Computed values

r2SCAN-L predicts that A15 Nb3Sn (Pm-3n, #223) has an E_form of -0.18 eV atom⁻¹. As measured, NbSn0.3333 (alloy, Pm-3n) has a formation enthalpy of -21.59 kJ/mol, or -0.1678 eV/atom (298 K, Knudsen effusion mass spectrometry at high temperature).

r2SCAN+rVV10 predicts that Co2PdSi2 (P4/mbm, #127) (remark: doubtful: it includes the strain energy of another functional's geometry) has an E_form of -0.45 eV atom⁻¹.

DFT (LDA) gives I4KRb3 (Cmmm, #65) an E_form of -1.78 eV atom⁻¹.

DFT-PBEsol predicts that CoPd4 (I4/m, #87) (FM state) has an E_form of 0.03 eV atom⁻¹.

SevenNet-l3i5 (machine-learned potential) gives Cu2F5Pd (C2/m, #12) an E_form of -1.23 eV atom⁻¹.

TM predicts that Ca3PbSe4 (I4/mmm, #139) (remark: doubtful: it includes the strain energy of another functional's geometry) has an E_form of -1.70 eV atom⁻¹.

MS2 gives CuHfInPd (F-43m, #216) (remark: doubtful: it includes the strain energy of another functional's geometry) an E_form of -0.50 eV atom⁻¹.

DFT-r2SCAN gives CdMgS2Se2Zn2 (Cm, #8) an E_form of -1.02 eV atom⁻¹.

r2SCAN+rVV10 predicts that Zr4NiPdGe2Si2 (Cm) (remark: doubtful: it includes the strain energy of another functional's geometry) has an E_form of -0.95 eV atom⁻¹.

MS-PBEl gives C2N2O3 (Pnma, #62) (remark: doubtful: it includes the strain energy of another functional's geometry) an E_form of 0.56 eV atom⁻¹.

MACE-MPA-0 (machine-learned potential) predicts that AlAs3In4Sb2 (Imm2, #44) has an E_form of -0.20 eV atom⁻¹.

DFT-r2SCAN gives In5AlP4Bi2 (P3m1) an E_form of -0.22 eV atom⁻¹.